DFT results

- CuSiO₃ (Pmma), Sn_Si defect, 1 in 6: HSE06 (remark: not the ground state) calculated widest gap near the Fermi level 3.510 eV, calculated gap between filled and empty levels 3.510 eV, net spin moment of the cell 6 μB, largest spin moment on one atom 0.778 μB; vs lab value: undoped CuSiO3 (dehydrated dioptase, R-3): band gap 3.52 eV (powder, 300 K, UV-VIS reflectance)
- Mg₁₄YSn (Amm2): LDA density of states within about 0.4 eV of the Fermi level 0.408 states/eV per atom
- Y₂C₃N₆ (C2/m), Lu_Y defect, 1 in 8: r²SCAN calculated widest gap near the Fermi level 2.776 eV, calculated gap between filled and empty levels 2.776 eV
- RuAgCuO₄ (Imma), Co_Ru defect, 1 in 4: r²SCAN+rVV10 density of states within about 0.4 eV of the Fermi level 0.366 states/eV per atom, spin polarisation near the Fermi level -11.13 %, net spin moment of the cell 6.651 μB, largest spin moment on one atom 1.558 μB
- Ga₃N₂P (R3), Oᵢ⁰ defect, 24-atom cell, from the pure elements: LDA (remark: doubtful: it includes the strain energy of another functional's geometry) formation energy -1.07 eV
- La₃CSb (Pm3̄m): PBEsol volume 26.8 Å³/atom
- PdSnS₄ (P2/m): PBEsol+DMFT largest lasting moment of a d shell in the paramagnet 0.000 μB, largest instantaneous moment of a d shell 0.987 μB
- alpha-cristobalite GeO₂, Pd_Ge defect, 1 in 8: DD-RSH-CAM calculated widest gap near the Fermi level 4.190 eV, calculated gap between filled and empty levels 4.190 eV, net spin moment of the cell 2 μB, largest spin moment on one atom 0.727 μB; vs lab value: undoped GeO2 (amorphous): optical gap 5.63 eV
- Ra2YOsO6 (I4/mmm), neutral Y-on-Ra antisite, 40-atom cell, from the pure elements: PBEsol (remark: not the ground state; doubtful: the cell isn't fully relaxed) formation energy 0.52 eV
- Cr₂SbTe₆ (112̄0) (P3̄1m), 10.5 Å film: PBEsol (remark: not the ground state) work function 4.98 eV
- LiIO₃ (P3), V_Li⁰ defect, 30-atom cell, from the pure elements: PBEsol formation energy 4.79 eV
- GaAl₃N₂P₂ (P3m1), Zn_Ga defect, 1 in 4: PET-MAD-S 1.6 (machine-learned potential) substitution energy 0.39 eV